First-principles data

We ran HSE06 on In₄Ga₄Sr₃Ba [Pm] and found that its theoretical bandgap is 0.00 eV. When Au₂Hf₃ [I4/mmm] is calculated with HSE06, the theoretical bandgap is 0.00 eV. We ran evGW0@r²SCAN on Ga₂SeTe₂ [Cc] ((010)-plane biaxial strain: -1.5%, cell clamped out of plane) and found that its theoretical bandgap is 2.18 eV. In the lab, unstrained Ga2SeTe2 (defect zincblende, vacancies without long-range order, F-43m) shows a band gap of 1.27 eV (optical transmission and reflectance). When Mo₂Si [I4/mcm] is calculated with LDA (VWN), the theoretical bandgap is 0.00 eV. We ran HSE06 on Ca₂BaAs₂ [P3̄m1] and found that its theoretical bandgap is 2.06 eV. We ran HSE06 on AlIn₂ScN₄ [Cmmm] (-2% [001] uniaxial strain) and found that its theoretical bandgap is 2.21 eV. We ran HSE06 on NaTl3Br4 [Cmmm] (+2% uniaxial strain along [010]) and found that its theoretical bandgap is 2.80 eV. When NaPS₃ [Immm] is calculated with HSE06, the theoretical bandgap is 2.59 eV. We ran DSH on orthorhombic SiS2 [Ibam] (+1.8% shear strain between [100] and [010]) (remark: doubtful: differences from other cells or methods may come from unequal k-meshes, smearings or other settings) and found that its theoretical bandgap is 4.74 eV. We ran SG4 on InB₄NP₄ [R3m] (using the InB₄NAs₄ cell parameters) and found that its theoretical bandgap is 0.46 eV. When AlGaBSb₃ [Imm2] is calculated with HSEsol, the theoretical bandgap is 0.59 eV. We ran HISS on CuIr₄Ta₃ [Pmmm] and found that its theoretical bandgap is 0.00 eV.